Simulation summary

NiReNb10 in I4/mmm, #139 | MACE-MPA-0 (machine-learned potential) | G_Hill 38.04 GPa | Hill-averaged Young's modulus 107.4 GPa | stiffness matrix element C11 253.1 GPa | stiffness matrix element C12 198.4 GPa | stiffness matrix element C13 151.6 GPa | stiffness matrix element C33 311.9 GPa
Pt2SSe3 in Cm, #8 | HSE06+D3(BJ) | mean atomic volume 18.6 A^3/atom
Na4K2Rb2SeS3 in I4mm, #107 | r2SCAN | heat of formation -1.29 eV per atom
Zn3Hg2S3Se2 in R3m, #160 | vdW-DF3-opt2 | mean atomic volume 23.3 A^3/atom
Mo7Ta in I4/mmm, #139 | r2SCAN | mean atomic volume 15.9 A^3/atom
Ti4Ir in I4/m | SOGGA | electronic density of states near the Fermi level (within about 0.2 eV) 1.291 states/eV per atom
LiO8 in Cm, #8 | r2SCAN | lowest optical phonon frequency at Γ (imaginary shown as negative) -59.30 cm⁻¹
Al2ZnNi3 in P4/mmm, #123 | GAM | stiffness matrix element C33 179.8 GPa | stiffness matrix element C44 132.6 GPa | isotropic Poisson ratio (VRH) 0.268
MoV2Ti in F-43m, #216 | r2SCAN | length of lattice vector a 6.153 angstrom | mass density 7.007 g/cm3 | average nearest-neighbor distance ⟨dNN⟩ 2.664 angstrom
Cu6MoNb in P4/mmm, #123, cell parameters taken from NbMoAl6 | r2SCAN | electronic density of states near the Fermi level (within about 0.2 eV) 0.729 states/eV per atom | degree of spin polarisation around EF -4.48 % | maximum site-projected spin moment 2.071 Bohr magnetons
SnLiBr3 in P2_1/m, #11, [100], [010] shear strain component = +1.12% | r2SCAN | strain energy Es 0.012 meV per atom | tangential stress 0.012 GPa
kesterite Cu2CdGeS4 in I-4 | r2SCAN+rVV10 | mean atomic volume 19.6 A^3/atom [expt.: Cu2CdGeS4 (Pmn21): volume = 19.85 Å³/atom (diffraction)]
GaBaCsCl6 in P312, #149 | MACE-MPA-0+D3(BJ) (machine-learned potential) | lowest optical phonon frequency at Γ (imaginary shown as negative) -27.04 cm⁻¹
InGa3N3As in P3m1 | r2SCAN | mean atomic volume 14.9 A^3/atom
Sb4Se4BrCl3 in P3m1, #156 | rVV10 (remark: without LO-TO splitting) | highest optical phonon frequency at Γ 207 cm⁻¹
AlGaAg2Se4 in I-42m, #121 | PBEsol (remark: without LO-TO splitting) | highest optical phonon frequency at Γ 356 cm⁻¹
Cd3ZnO4 in Pm | r2SCAN | mean atomic volume 15.0 A^3/atom
FeSi-type RuSi, uniaxially strained by -1.5% along [001] | CHGNet 0.3.0 (machine-learned potential) | mean atomic volume 13.1 A^3/atom
TaVGe4 in P-1, #2 | optB88-vdW | mean atomic volume 16.3 A^3/atom
Ga5N2As2Sb in R3m, #160, biaxially strained by +2% in the (0001) plane | r2SCAN (remark: without LO-TO splitting) | highest optical phonon frequency at Γ 630 cm⁻¹
PdNaCsO2 in C2/m, #12 | HSE06 | theoretical min. direct gap 2.240 eV
BaCaMg in P4/nmm | PET-OMAD-S (machine-learned potential) (remark: without LO-TO splitting) | highest optical phonon frequency at Γ 184 cm⁻¹
CaSc2PdPt in Cmcm | PBEsol | electronic density of states near the Fermi level (within about 0.2 eV) 0.714 states/eV per atom
Ti6Ga2C in P-62m | PBEsol | lowest optical phonon frequency at Γ (imaginary shown as negative) 114.3 cm⁻¹ | phonon resistivity ρph perpendicular to c at T = 300 K 142.0 micro-ohm cm | e-ph resistivity at 300 K (I ∥ c) 19.48 micro-ohm cm | total EPC strength λ 0.327 | average distance an electron travels between collisions at 300 K 3.365 nm